{"compound": "ScBP2", "space_group": "P-3m1, No. 164", "method": "DFT (PBEsol)", "volume [Å³/atom]": 14.7}
{"compound": "anatase (TiO2)", "system": "external pressure of 10 GPa", "method": "DFT (PBE)", "volume [Å³/atom]": 11.1, "experimental value": "TiO2 (I41/amd) at ambient pressure: volume = 11.35 Å³/atom (298 K, diffraction)"}
{"compound": "CsCl-type FeCo", "method": "DFT (PBEsol)", "volume [Å³/atom]": 11.1, "experimental value": "volume = 11.66 Å³/atom (diffraction)"}
{"compound": "α-Ti", "system": "(0001)-plane biaxial strain: +1.6%", "method": "GFN1-xTB (tight binding)", "volume [Å³/atom]": 18.6, "experimental value": "unstrained Ti (P63/mmc): volume = 17.64 Å³/atom (diffraction)"}
{"compound": "Zn2CdCa2O5", "space_group": "R3m, No. 160", "method": "DFT (PBE)", "volume [Å³/atom]": 15.5}
{"compound": "Ti2SiGe", "space_group": "P21/m", "system": "+1% biaxial strain in the (001) plane", "method": "PET-OMat-S (machine-learned potential)", "volume [Å³/atom]": 15.7}
{"compound": "IrTiSi", "space_group": "Pnma, No. 62", "system": "[010] axis strained uniaxially by +3.6%", "method": "DFT (PBEsol)", "volume [Å³/atom]": 14.5}
{"compound": "Y2MgO4", "space_group": "I4/mmm, No. 139", "method": "r2SCAN meta-GGA", "volume [Å³/atom]": 11.9}
{"compound": "InS", "space_group": "C2/m", "method": "PBE+D3(BJ)", "volume [Å³/atom]": 23.0, "experimental value": "InS (Pnnm): volume = 23.29 Å³/atom (diffraction)"}
{"compound": "Li2TaNbO6", "space_group": "C2", "system": "+1% uniaxial strain along [001]", "method": "DFT (PBEsol)", "volume [Å³/atom]": 12.0}
{"compound": "VInP2Br2", "space_group": "P-6m2, No. 187", "system": "(0001)-plane biaxial strain: +0.5%", "method": "PBE+D3(BJ)", "volume [Å³/atom]": 23.0}
{"compound": "GaB3N2P2", "space_group": "Cm, No. 8", "system": "(001)-plane biaxial strain: +1%", "method": "PBE+D3(BJ)", "volume [Å³/atom]": 11.1}
{"compound": "ordered In0.5Ga0.25Al0.25O", "space_group": "P-3m1, No. 164", "method": "DFT (PBE)", "volume [Å³/atom]": 12.7}
{"compound": "FeRuBi2O6", "space_group": "R3, No. 146", "system": "[0001] axis strained uniaxially by +1.6%", "method": "DFT (PBE)", "volume [Å³/atom]": 13.0}
{"compound": "Cu2O", "space_group": "Pn-3m", "system": "+1.5% uniaxial strain along [001]", "method": "rigid-ion Morse (force field)", "volume [Å³/atom]": 13.0, "experimental value": "unstrained Cu2O (Pn-3m): volume = 12.96 Å³/atom (diffraction)"}
{"compound": "ordered SnS0.5Se0.5", "space_group": "Pmn2_1, No. 31", "method": "DFT-LDA", "volume [Å³/atom]": 24.3}
{"compound": "TaLiO3", "space_group": "P4/mbm, No. 127", "method": "r2SCAN meta-GGA", "volume [Å³/atom]": 11.3, "experimental value": "TaLiO3 (R3c): volume = 10.56 Å³/atom (diffraction)"}
{"compound": "Ti3NbO8", "space_group": "P2/m", "system": "-1.5% biaxial strain in the (100) plane", "method": "rVV10", "volume [Å³/atom]": 11.0}
{"compound": "Bi2O3", "space_group": "P-3m1, No. 164", "system": "external pressure of 3 GPa", "method": "PET-OMAD-S (machine-learned potential)", "volume [Å³/atom]": 14.8, "experimental value": "Bi2O3 (P-421c) at ambient pressure: volume = 16.91 Å³/atom (diffraction)"}
{"compound": "TaGaSr2O6", "space_group": "P4/mcc, No. 124", "method": "SevenNet-l3i5 (machine-learned potential)", "volume [Å³/atom]": 12.8, "experimental value": "TaGaSr2O6 (I4/m): volume = 12.27 Å³/atom (298 K, diffraction)"}
{"compound": "SnZn2O3", "space_group": "Cm", "method": "SevenNet-0 (machine-learned potential)", "volume [Å³/atom]": 15.8}
{"compound": "CuPt-ordered InGaSb2", "space_group": "R3m", "system": "+1% uniaxial strain along [11-20]", "method": "DFT (PBEsol)", "volume [Å³/atom]": 31.7}
{"compound": "Al2Sc2YSb5", "space_group": "R3m, No. 160", "method": "MACE-MPA-0 (machine-learned potential)", "volume [Å³/atom]": 25.7}
{"compound": "In2O", "space_group": "Pn-3m", "method": "DFT (PBEsol)", "volume [Å³/atom]": 21.0}